{"compound": "tetragonal dimolybdenum boride", "space_group": "I4/mcm", "expt.": "volume = 12.15 Å³/atom (diffraction)", "method": "DFT (PBEsol)", "atomic volume [A^3/atom]": 11.9}